rhombohedral graphite (C) [R-3m], started as C2/m / optB88-vdW / GH: 118.1 GPa / E_VRH: 286.4 GPa / energy relative to the P63/mmc phase: -0.09 meV atom⁻¹ / polycrystalline Poisson's ratio ν (Hill average): 0.212; vs experimental value: C (diamond, Fd-3m): shear modulus = 535 GPa (isotropic average), Young's modulus = 1000 GPa (298 K), Poisson's ratio = 0.069 (CVD diamond)
Na2LiAs3S6 [P2/m, No. 10] / PET-MAD-S 1.6 (machine-learned potential) / GH: 36.84 GPa / E_VRH: 92.61 GPa / polycrystalline Poisson's ratio ν (Hill average): 0.257 / polycrystalline P-wave velocity: 5.612 km/s / polycrystalline shear wave velocity: 3.210 km/s / elastic-constant Debye temperature TD: 403.7 K
zincblende zinc sulphide / DFT (PBE) / GH: 33.25 GPa / E_VRH: 86.14 GPa / elastic stiffness constant C11: 97.35 GPa / elastic stiffness constant C12: 56.45 GPa / elastic stiffness constant C44: 46.06 GPa; vs experimental value: shear modulus = 31.5 GPa (cubic), Young's modulus = 87.6 GPa, C11 = 108 GPa (cubic, single crystal, 298 K), C12 = 65 GPa (cubic, single crystal), C44 = 43.6 GPa (sphalerite, single crystal, 298 K)
B2 LaMg / PET-MAD-S 1.6 (machine-learned potential) / GH: 16.34 GPa / E_VRH: 42.13 GPa / elastic stiffness constant C11: 41.01 GPa / elastic stiffness constant C12: 29.49 GPa / elastic stiffness constant C44: 31.74 GPa / polycrystalline Poisson's ratio ν (Hill average): 0.289
BaSrCl4 [P4/mmm, No. 123] / PET-MAD-S 1.6 (machine-learned potential) / GH: 13.51 GPa / E_VRH: 35.97 GPa / elastic stiffness constant C11: 52.90 GPa / elastic stiffness constant C12: 31.24 GPa / elastic stiffness constant C13: 21.42 GPa / elastic stiffness constant C33: 65.00 GPa
MgZn5O6 [Cm, No. 8] / rigid-ion Morse (force field) / GH: 37.55 GPa / E_VRH: 103.7 GPa / polycrystalline Poisson's ratio ν (Hill average): 0.381 / polycrystalline P-wave velocity: 6.071 km/s / polycrystalline shear wave velocity: 2.664 km/s / elastic-constant Debye temperature TD: 394.5 K
Pb3Bi2 [P-3m1, No. 164] / PET-OMat-S (machine-learned potential) (remark: doubtful: it relaxed to a cell whose proportions differ from the given one's by over 8%) / GH: 3.50 GPa / E_VRH: 10.17 GPa / elastic stiffness constant C11: 44.54 GPa / elastic stiffness constant C12: 38.42 GPa / elastic stiffness constant C13: 26.80 GPa / elastic stiffness constant C33: 44.27 GPa
BaSrHfSnO6 [P42/mmc, No. 131] / MACE-MPA-0 (machine-learned potential) / GH: 89.87 GPa / E_VRH: 223.5 GPa / Γ-point frequency of the computational cell's topmost phonon branch: 760.7 cm^-1 / configurational energy (F-43m ordering taken as zero): 13.94 meV atom⁻¹
SnC2O6 [C2, No. 5] / SevenNet-0 (machine-learned potential) / GH: 25.11 GPa / E_VRH: 68.36 GPa / polycrystalline Poisson's ratio ν (Hill average): 0.361 / polycrystalline P-wave velocity: 5.233 km/s / polycrystalline shear wave velocity: 2.437 km/s / elastic-constant Debye temperature TD: 374.1 K
zincblende tin carbide / PET-OMAD-S (machine-learned potential) / GH: 80.37 GPa / E_VRH: 199.4 GPa / elastic stiffness constant C11: 198.8 GPa / elastic stiffness constant C12: 92.61 GPa / elastic stiffness constant C44: 106.1 GPa / polycrystalline Poisson's ratio ν (Hill average): 0.240
HgMgSeTe [R3m, No. 160] / RPBE / GH: 11.92 GPa / E_VRH: 32.18 GPa / elastic stiffness constant C11: 57.22 GPa / elastic stiffness constant C12: 28.68 GPa / elastic stiffness constant C13: 23.30 GPa / elastic stiffness constant C33: 56.33 GPa
Mg3ZnO4 [P4/mmm] / DFT (PBEsol) / GH: 109.3 GPa / E_VRH: 269.1 GPa / energy relative to the R-3m phase: -2.26 meV atom⁻¹ / polycrystalline Poisson's ratio ν (Hill average): 0.231 / polycrystalline P-wave velocity: 8.387 km/s